{"compound": "tetragonal strontium thioindate", "space_group": "I422, No. 97", "method": "rev-vdW-DF2", "volume per atom [Å³ per atom]": 26, "experiment": "SrIn2S4 (Fddd): volume 25.66 Å³/atom (diffraction)"}
{"compound": "monoclinic ZrAgGa", "space_group": "C2/m, No. 12", "method": "PBEsol", "volume per atom [Å³ per atom]": 18}
{"compound": "RbKS5", "space_group": "Cm", "system": "at 4.5 GPa", "method": "r²SCAN+SOC", "volume per atom [Å³ per atom]": 24}
{"compound": "monoclinic MgGeN2O8", "space_group": "C2/m, No. 12", "method": "r2SCAN", "volume per atom [Å³ per atom]": 9}
{"compound": "rhombohedral ScAl2Ga2N5", "space_group": "R3m, No. 160", "method": "r²SCAN+D3(BJ)", "volume per atom [Å³ per atom]": 11}
{"compound": "rhombohedral ordered Sn0.25Ge0.75", "space_group": "R-3m, No. 166", "method": "GFN1-xTB (tight binding)", "volume per atom [Å³ per atom]": 26}
{"compound": "hexagonal SrNi", "space_group": "P6_3/mmc, No. 194", "method": "HSE06", "volume per atom [Å³ per atom]": 25}
{"compound": "triclinic Cd2Hg4Se3S3", "space_group": "P1, No. 1", "method": "TM", "volume per atom [Å³ per atom]": 27}
{"compound": "trigonal Y3ScC2Te2", "space_group": "P3m1, No. 156", "method": "PBEsol", "volume per atom [Å³ per atom]": 21}
{"compound": "tetragonal CaNiGe", "space_group": "P4/nmm, No. 129", "method": "WC", "volume per atom [Å³ per atom]": 19}
{"compound": "cubic MgZnSi", "space_group": "F-43m, No. 216", "method": "AM05", "volume per atom [Å³ per atom]": 18}
{"compound": "YZn2", "space_group": "Imma", "method": "r2SCAN", "volume per atom [Å³ per atom]": 20}
{"compound": "orthorhombic AgCu2AsSe4", "space_group": "Pmn2_1, No. 31", "method": "r2SCAN", "volume per atom [Å³ per atom]": 23}
{"compound": "TiMoN", "space_group": "P4/nmm", "method": "PET-OMAD-S (machine-learned potential)", "volume per atom [Å³ per atom]": 12}
{"compound": "tetragonal Ta2AgGa5", "space_group": "P4/mmm, No. 123", "method": "PBEsol", "volume per atom [Å³ per atom]": 16}
{"compound": "orthorhombic Ti3Mn", "space_group": "Immm, No. 71", "method": "PBEsol", "volume per atom [Å³ per atom]": 15}